Calculated properties

DFT-PBEsol run on ScYCS (P-3m1) finished: volume = 17 Å^3/atom
SG4 run on Cd2HgS2Te (P3m1) finished: volume = 28 Å^3/atom
r²SCAN+D3(BJ) run on Ga2S2Te (Cc) finished: volume = 25 Å^3/atom
DFT-PBEsol run on BiRuZrLi (F-43m) finished: volume = 17 Å^3/atom
hybrid DFT (HSE06) run on PtMo2Ti3 (P4/mmm), at 2 GPa finished: volume = 15 Å^3/atom
HSEsol+SOC run on ordered Ta0.5Nb0.5Pt4 (P4/m) finished: volume = 15 Å^3/atom
DFT-PBEsol run on Pt2Te (P63/mmc) finished: volume = 19 Å^3/atom
DFT (LDA) run on lead diselenide (PbSe2) (I4/mcm) finished: volume = 26 Å^3/atom
hybrid DFT (HSE06) run on B3AlSb3As (Amm2), at 1.5 GPa finished: volume = 19 Å^3/atom
DFT (r2SCAN) run on Sn3Ge2C (I-4m2), +2% uniaxial strain along [001] finished: volume = 24 Å^3/atom
hybrid DFT (HSE06) run on BiFeTiNaO6 (R3) finished: volume = 12 Å^3/atom
MACE-MPA-0 (machine-learned potential) run on CuScS2 (R3m) finished: volume = 19 Å^3/atom; vs lab value: CuScS2 (P3m1): volume = 18.40 Å³/atom (diffraction)